Simulation summary

pyrite-type platinum diantimonide by rev-vdW-DF2 → volume 23.1 A^3/atom; vs measured: volume 22.28 Å³/atom (diffraction)
HfV2S2Se4 (P3m1, #156) by rVV10 (remark: without LO-TO splitting) → highest Γ-point phonon frequency 325 cm-1
intermetallic NbGa (Cmcm, #63), -1.5% equibiaxial strain in (010) by SevenNet-0 (machine-learned potential) → lowest zone-center optical phonon frequency (negative if imaginary) 55.26 cm-1
Sr2Al3Ge (R-3m) by GGA-PBEsol (remark: without LO-TO splitting) → highest Γ-point phonon frequency 306 cm-1
Ga2Al4P3Sb3 (P-4m2, #115) by GGA-PBEsol → calculated energy band gap 0.40 eV
wurtzite zinc monoxide, -1.2% equibiaxial strain in (10-10) by MACE-MPA-0 (machine-learned potential) → volume 12.3 A^3/atom; vs measured: unstrained ZnO (P63mc): volume 11.80 Å³/atom (diffraction)
Zn3S2Se (Cmc21) by PET-OMat-S+D3(BJ) (machine-learned potential) → ΔHf -0.80 eV per atom
titanium(III) nitride (R3m, #160) by HSE06 (remark: doubtful: it includes the strain energy of another functional's geometry) → energy difference ΔE vs. the rock salt (B1) structure 82.28 meV atom⁻¹
Ba2SrNBi (P4/mmm) by LDA → lowest zone-center optical phonon frequency (negative if imaginary) -34.38 cm-1
InAl2AsBi2 (P3m1, #156), lattice fixed to that of InAl2AsSb2 by HSE06 → lowest zone-center optical phonon frequency (negative if imaginary) 23.05 cm-1
intermetallic TiZn3Ga3 (R-3m, #166) by r²SCAN → calculated density 6.530 g/cm3, average nearest-neighbor distance 2.681 angstrom, a 5.362 angstrom, lattice constant c 13.89 angstrom, average distance from the Ti site to its 12 nearest neighbors 2.733 angstrom
RuRh2Pt (I-4m2) by r²SCAN+SOC → ΔHf 0.00 eV per atom
potassium rubidium aluminum sulfide (KRbAl2S4) (Pm, #6) by LDA → volume 27.6 A^3/atom
barium bismuth sulfide (Ba2Bi2S5) (C2/m, #12) by r²SCAN → mh* (harmonic average over directions) 0.366 m0
magnesium mercury telluride (MgHg6Te7) (R3m, #160), -1.6% uniaxial strain parallel to [0001] by GGA-PBEsol → volume 34.1 A^3/atom
MgZn4SSe4 (R3m) by PET-OMAD-S (machine-learned potential) → ΔHf -0.79 eV per atom
calcium palladium silicide (Ca2Pd3Si) (R-3m, #166), +1% equibiaxial strain in (11-20) by r²SCAN → calculated energy band gap 0.00 eV
intermetallic Hf2MoAu (P4/mmm, #123) by PET-OMat-S (machine-learned potential) → ΔHf -0.38 eV per atom
YZnAsO (R-3m, #166) by GGA-PBEsol → lowest zone-center optical phonon frequency (negative if imaginary) 65.42 cm-1
intermetallic RhCu (P4mm, #99) by r²SCAN+SOC → volume 12.7 A^3/atom
dimanganese nitride (P63/mmc, #194) by HSE06 → calculated energy band gap 0.00 eV
tetragonal yttrium dicarbide (I4/mmm, #139), +2% equibiaxial strain in (001) by SOGGA → volume 13.8 A^3/atom; vs measured: unstrained YC2 (I4/mmm): volume 13.95 Å³/atom (diffraction)
BaIn2TeSe3 (C2), -1% biaxial strain in the (100) plane by HSE06 → calculated Eg^dir 2.649 eV
hafnium titanium nitride (HfTi3N4) (I4/mmm, #139) by LDA (remark: doubtful: it includes the strain energy of another functional's geometry) → ΔHf -2.14 eV per atom